At the HSE06 level, monoclinic Er1 F5 Zn1 (P2_1/m) (remark: 4f levels left out) shows a computed minimum direct band gap of 7.26 eV.
At the r²SCAN level, orthorhombic Fe1 Ge1 Ni1 (Pnma) shows a maximum atomic magnetic moment μ_max of 2.73 μ_B, a net magnetization of 0.00 T, an absolute DOS spin polarization at EF of 0.0 % and a lowest energy among non-FM spin configurations, referenced to FM of -21.9 meV per magnetic atom.
At the vdW-DF3-opt2 level, BiSeI (Pnma) shows a formation energy of -0.4 eV/atom. When BiSeI (Pnma) is measured, the formation enthalpy is -102.4 kJ/mol (powder, 298 K, EMF with an ionic-liquid electrolyte).
At the r²SCAN level, tetragonal Fe2 Ir4 Pt1 Zr1 (I4/mmm) shows a mean atomic volume of 15 Å³ per atom.